Calculated properties

ordered Sc₀.₄In₀.₂Al₀.₄N (R3̄m, no. 166), uniaxial strain ∥ [0001]: +2% by r²SCAN -> lowest zone-center optical phonon frequency (negative if imaginary) 107.4 cm^-1
perovskite potassium metatantalate, under biaxial strain of -1% in the (001) plane by GGA-PBE -> E_strain 4.217 meV per atom, mean in-plane stress (negative in compression) -4.929 GPa
Lu₂F₃Cl₃ (P6̄m2, no. 187) by GGA-PBEsol -> a-axis lattice constant 4.341 Å, lattice parameter c 7.698 Å, mass density 6.786 g/cc
CdZnSSe (P3m1) by GGA-PBEsol -> formation energy -0.6 eV atom⁻¹
BiPb₂NbO₆ (Pmm2, no. 25) by GGA-PBE -> mass density 7.612 g/cc, average nearest-neighbour interatomic distance 2.093 Å, a-axis lattice constant 3.955 Å, unit cell dimension b 8.047 Å, lattice parameter c 5.568 Å, average distance from the Bi site to its 5 nearest neighbors 2.305 Å
TaNbO4 (Cmmm) by RPBE -> D(E) averaged from about 0.2 eV below to about 0.2 eV above EF 0.485 states/eV per atom
ErPtCu₄ (F4̄3m, no. 216) by PET-OMat-S (machine-learned potential) (remark: without LO-TO splitting) -> highest-frequency Γ mode without LO–TO splitting 299 cm^-1
CdI2-type nickel(IV) oxide, under biaxial strain of +1.5% in the (0001) plane by HSE -> theoretical electronic band gap 2.2 eV
Sr₃Zr₂TiO₉ (Cmmm, no. 65), applied [010]–[100] shear of +0.75% by GGA-PBEsol -> longest Ti–neighbour distance in the first coordination sphere 2.023 Å
tetragonal tin(II) oxide, under biaxial strain of -0.8% in the (100) plane by PBE+D3(BJ) -> lowest zone-center optical phonon frequency (negative if imaginary) 111.2 cm^-1
KTaO₂S (P4/mmm, no. 123), under 15 GPa pressure by GGA-PBE -> mean atomic volume 15 Å^3/atom
HfTi₂VS₈ (P2/m, no. 10) by SevenNet-0 (machine-learned potential) -> formation energy -1.1 eV atom⁻¹
SnSiO₃ (Pm3̄m, no. 221) by GGA-PBE -> theoretical electronic band gap 0.8 eV
C₃Si₇ (I4̄m2, no. 119) by PET-OMat-S (machine-learned potential) -> formation energy 0.7 eV atom⁻¹
IrAg (Cmmm, no. 65) by GGA-PBEsol -> formation energy 0.4 eV atom⁻¹
WNiAl₁₀ (P312, no. 149) by PET-OMat-S (machine-learned potential) -> formation energy -0.1 eV atom⁻¹
HfZr₃CN₃ (R3m, no. 160) by r²SCAN -> a-axis lattice constant 3.253 Å, lattice parameter c 31.94 Å, mass density 8.616 g/cc, average nearest-neighbour interatomic distance 2.277 Å, minimum first-shell distance around C 2.291 Å, longest C–neighbour distance in the first coordination sphere 2.300 Å
Ag3Cu3Sn2 (Pm), -2% biaxial strain in the (100) plane by GGA-PBE -> a-axis lattice constant 5.359 Å, unit cell dimension b 4.506 Å, lattice parameter c 5.614 Å, mass density 9.209 g/cc, average nearest-neighbour interatomic distance 2.755 Å, minimum first-shell distance around Sn 2.745 Å
wurtzite boron monophosphide, under 7.5 GPa pressure by r²SCAN -> theoretical electronic band gap 1.0 eV; vs measured: BP (zinc blende, F-43m) at ambient pressure: band gap 2.0 eV
NaOH (caustic soda) (P2₁/m, no. 11) by DFT-LDA -> average ε∞ 2.501, long-wavelength refractive index n∞ averaged over polarisation directions 1.581; vs measured: NaOH (orthorhombic, Cmcm): refractive index 1.472 (at 589 nm, greatest principal value)
ordered Sn₀.₂₅Ge₀.₇₅Se₀.₂₅S₀.₂₅Te₀.₅ (Pm, no. 6) by GGA-PBE -> mean atomic volume 27 Å^3/atom
ordered Cd₀.₂Zn₀.₈S₀.₆Se₀.₄ (R3m, no. 160) by optB88-vdW -> hole effective mass mh* harmonically averaged over directions 0.358 m_0
rock-salt titanium(IV) carbide by PET-OMat-S (machine-learned potential) (remark: without LO-TO splitting) -> highest-frequency Γ mode without LO–TO splitting 466 cm^-1
Zn3SSe2 (Imm2) by GGA-PBEsol -> mean atomic volume 21 Å^3/atom
SnWO₅ (I4mm, no. 107), under 1.5 GPa pressure by GGA-PBE -> mean atomic volume 19 Å^3/atom
zinc-blende CdS (F-43m), +2% uniaxial strain along [001], other dimensions held by GGA-PBEsol (remark: doubtful) -> εs 10; vs measured: unstrained CdS (P63mc): static permittivity 9.3
SbTe₄ (P4/mcc, no. 124) by PET-OMat-S (machine-learned potential) -> mean atomic volume 34 Å^3/atom
wurtzite InN (P63mc), at 4.5 GPa by PBE+D3(BJ) -> mean atomic volume 15 Å^3/atom; vs measured: InN (P63mc) at ambient pressure: volume 15.39 Å³/atom (diffraction)
Na₂V₄O₉ (C2/m, no. 12) by r²SCAN -> net spin moment 0.3 Bohr magnetons per atom
ZrSnS4, sheet by PW91 -> EA 6.4 eV
orthorhombic barium metatitanate, under biaxial strain of -1% in the (100) plane by GGA-PBEsol -> longest O–neighbour distance in the first coordination sphere 1.998 Å, out-of-plane strain normal to (100) 0.669 %
rock-salt indium monoantimonide by r²SCAN -> B0 55 GPa; vs measured: InSb (zincblende, F-43m): bulk modulus 45.6 GPa (ultrasonic)